Simulation summary

Task: estimate the HSE result for ordered WS0.5Se1.5 in P-3m1 (P-3m1 order with 5% unlike pairs).
Answer: theoretical electronic band gap 1.21 eV

Task: estimate the GGA-PBEsol result for GeZr3O8 in P-4m2.
Answer: hole effective mass (harmonic mean over directions) 1.358 m_0

Task: estimate the GGA-PBEsol result for Mn2PdPtNi4 in Pmm2.
Answer: magnetization M 1.14 μ_B/atom

Q: What does LDA give for ordered Ga0.4Al0.6P0.2Sb0.8 in R3m (+2% biaxial strain in the (0001) plane)?
A: The theoretical electronic band gap is 0.00 eV.

Q: What does PBE+D3(BJ) give for TiPt2Se6 in P-3m1?
A: The length of lattice vector a is 3.688 Å, the c-axis lattice parameter is 15.66 Å, the volumetric mass density is 8.211 g/cm³, the mean distance to the closest neighbouring atom is 2.534 Å, the d_min(Ti–first shell) is 2.589 Å and the d_max from Ti to its first coordination shell is 2.589 Å.

In the lab, Al2Cu (I4/mcm) shows a bulk modulus of 113.4 GPa (4.2 K, ultrasonic pulse-echo).
Q: What does PET-OMat-S (machine-learned potential) give for Al2Cu in P4/mmm?
A: The bulk elastic modulus is 89 GPa.

Task: estimate the PET-MAD-S 1.6+D3(BJ) (machine-learned potential) result for Mo2S3Se in C2/m (-0.8% biaxial strain in the (100) plane).
Answer: energy relative to the unstrained structure 2.146 meV per atom and mean in-plane stress (negative in compression) -2.296 GPa

Task: estimate the GGA-PBE result for a two-dimensional crystal of TaS2 (-1% biaxial strain in its plane).
Answer: lowest optical phonon frequency at Γ (imaginary shown as negative) 223.2 cm-1

Q: What does GGA-PBEsol give for InBiOTe in P4/nmm (on the lattice of AgBiOTe)?
A: The mean distance to the closest neighbouring atom is 2.668 Å and the mean bond length between the In site and its 8 nearest neighbours is 3.010 Å.

Q: What does LDA give for K5AgSe3 in P-62m?
A: The formation energy from the elements is -0.86 eV per atom.

Experiment gives unstrained CdSO4 (Pmn21) a volume of 12.12 Å³/atom (diffraction).
Task: estimate the GGA-PBE result for α-CdSO4 (+3% biaxial strain in the (001) plane).
Answer: cell volume per atom 13.5 Å³ per atom

Task: estimate the r²SCAN result for Ta3Si5 in P4/mmm.
Answer: electronic DOS in a window of about ±0.2 eV centered on the Fermi energy 0.737 states/eV per atom

Q: What does LDA give for Ti4Ta3VC8 in C2/m (-1.2% uniaxial strain along [001]) (remark: doubtful: the average over energy may be far from the value at the Fermi level itself, and can even change the other way)?
A: The electronic DOS in a window of about ±0.4 eV centered on the Fermi energy is 0.341 states/eV per atom.

Task: estimate the LDA result for WVS2Se2 in P-6m2 (remark: doubtful: the smearing may have much effect on the result).
Answer: electronic DOS in a window of about ±0.2 eV centered on the Fermi energy 0.523 states/eV per atom and maximum site-projected spin moment 0.000 Bohr magnetons

Q: What does GGA-PBEsol give for ScPb2PS6 in Fm-3m (at 8 GPa)?
A: The cell volume per atom is 18.8 Å³ per atom.

Task: estimate the MACE-MPA-0 (machine-learned potential) result for ordered Mg0.5Zn0.5O in Cm (+2% biaxial strain in the (010) plane).
Answer: cell volume per atom 12.6 Å³ per atom

Experiment gives unstrained VMoC (hexagonal) a band gap of 0 eV (a metal, no gap).
Task: estimate the GGA-PBE result for VMoC in P3m1 (+1% biaxial strain in the (11-20) plane, other dimensions held).
Answer: theoretical electronic band gap 0.00 eV

Q: What does r²SCAN give for Cd4Al6O12S in I-43m?
A: The theoretical minimum direct energy gap is 3.254 eV.

As measured, BeCl2 (Ibam) has a volume of 22.58 Å³/atom (diffraction).
Task: estimate the GGA-PBEsol result for BeCl2 in P3121.
Answer: cell volume per atom 20.5 Å³ per atom

Q: What does GGA-PBEsol give for a sheet of HfSn2S5Se (-2.4% biaxial strain in its plane)?
A: The mean distance to the closest neighbouring atom is 2.534 Å, the thickness d from the bottommost to the topmost atom is 3.164 Å, the d_min(Sn–first shell) is 2.524 Å and the d_max from Sn to its first coordination shell is 2.645 Å.

Task: estimate the r²SCAN result for ordered SrHf0.5Ti0.5O3 in Pmm2 (remark: doubtful).
Answer: hole effective mass (harmonic mean over directions) 1.286 m_0

As measured, KMnSb (P4/nmm) has an ordered moment of 4.1 μB (powder, for Mn, 11 K, neutron diffraction).
Q: What does HSE give for KMnSb in P4/nmm?
A: The theoretical minimum direct energy gap is 1.834 eV and the maximum site-projected spin moment is 4.273 Bohr magnetons.

Q: What does SevenNet-0+D3(BJ) (machine-learned potential) give for ordered ZnSi0.75Ge0.25N2 in P1?
A: The Hill shear modulus is 98.98 GPa, the modulus of elasticity (Hill average) is 254.3 GPa, the Poisson's ratio (Hill) is 0.285, the speed of sound (longitudinal, polycrystalline) is 7.962 km s⁻¹, the polycrystalline transverse sound velocity is 4.368 km s⁻¹ and the Debye temperature from elastic constants is 659.8 K.

Measurements on ScAl3C3 (P63/mmc) find a volume of 11.68 Å³/atom (diffraction).
Q: What does GGA-PBE give for ScAl3C3 in P63/mmc?
A: The cell volume per atom is 11.8 Å³ per atom.